Computed values

## Ca$_{2}$AsCl (P3m1, no. 156)
MS2 results
volume: 30 Å³/atom

## rhombohedral graphite (carbon) (R$\bar{3}$m, no. 166)
rev-vdW-DF2 results
volume: 9 Å³/atom
measured: volume = 8.74 Å³/atom (diffraction)

## BiSbTe3 (R3m)
r²SCAN+D3(BJ) results
volume: 34 Å³/atom

## HfTaSe$_{4}$ (P2/m, no. 10)
vdW-DF-cx results
volume: 23 Å³/atom

## Nb$_{2}$CO (P$\bar{6}$m2, no. 187)
GGA-PBE results
volume: 11 Å³/atom

## NbVO$_{4}$ (I4$_{1}$md, no. 109)
GGA-PBEsol results
volume: 11 Å³/atom

## MoSTe (R3m, no. 160)
rVV10 results
volume: 22 Å³/atom

## FeSi-type RuGe
GGA-PBEsol results
volume: 14 Å³/atom

## IrSbS (Pmn2$_{1}$, no. 31)
PET-MAD-S 1.6 (machine-learned potential) results
volume: 20 Å³/atom
measured: IrSbS (Pca21): volume = 18.23 Å³/atom (diffraction)

## Li$_{4}$InVO$_{6}$ (Cm, no. 8)
GGA-PBEsol results
volume: 12 Å³/atom

## HfZr$_{2}$SnO$_{8}$ (I$\bar{4}$, no. 82)
GGA-PBEsol results
volume: 11 Å³/atom

## MgCuO2 (#141)
DFT-LDA results
volume: 9 Å³/atom